Simulation summary

Compound	Symmetry	Theory	Average unscreened plasma frequency [eV]	measured
HfCuSi2	P4/nmm	r2SCAN, from the Fermi surface	4.44	-
Fe2Ni5Ga	Cmmm, No. 65	r2SCAN, from the Fermi surface	5.10	-
nickel monosilicide (NiSi)	Pmmn, No. 59	r2SCAN, from the Fermi surface	5.04	NiSi (Pnma): plasma energy = 3.8 eV (Drude fit to optical constants)
LiIr4Al3	Im-3m	r2SCAN, from the Fermi surface	6.73	-
full-Heusler Co2TiGa	-	r2SCAN, from the Fermi surface	3.79	-
HfTi2C3	Immm	r2SCAN, from the Fermi surface	3.64	-
CeIr3	R-3m, No. 166	r2SCAN, from the Fermi surface	2.28	-
SrCu2Al3	Cmcm	r2SCAN, from the Fermi surface	3.15	-
LaNi2Al3	Cmcm, No. 63	r2SCAN, from the Fermi surface	3.22	-
TaRhSi	Pnma, No. 62	r2SCAN, from the Fermi surface	1.73	-
SrCu5Al7	Imm2, No. 44	r2SCAN, from the Fermi surface	5.05	-
Ti3Rh5	Pbam, No. 55	r2SCAN, from the Fermi surface	3.09	-
LaAl5	P6/mmm, No. 191	r2SCAN, from the Fermi surface	5.88	-
Fe2Co5Ni5	C2/m	r2SCAN, from the Fermi surface	6.05	-
ThCr2Si2-type LaCo2Si2	I4/mmm, No. 139	r2SCAN, from the Fermi surface	3.50	-
Mn3Co4Si	R-3m, No. 166	r2SCAN, from the Fermi surface	2.72	-
YCu2Si2	I4/mmm, No. 139	r2SCAN, from the Fermi surface	4.98	-
Ni4Cu3Si	I4/mmm, No. 139	r2SCAN, from the Fermi surface	5.39	-
Sr2CuAl7	P4mm	r2SCAN, from the Fermi surface	4.04	-
BaPdAl4	Pmma	r2SCAN, from the Fermi surface	3.34	-
NiIr3Si2	P-4m2, No. 115	r2SCAN, from the Fermi surface	6.88	-
V4Mo3Al	P4/mmm, No. 123	r2SCAN, from the Fermi surface	4.02	-
MnRh4	I4/m, No. 87	r2SCAN, from the Fermi surface	3.82	-
Ca2Rh12Sn7	P-6, No. 174	r2SCAN, from the Fermi surface	1.78	-
Mn3Co4Al	I4/mmm, No. 139	r2SCAN, from the Fermi surface	2.34	-
Ba2Rh2Sn	C2/c, No. 15	r2SCAN, from the Fermi surface	2.48	-
Ba2AgAl7	P4mm, No. 99	r2SCAN, from the Fermi surface	3.75	-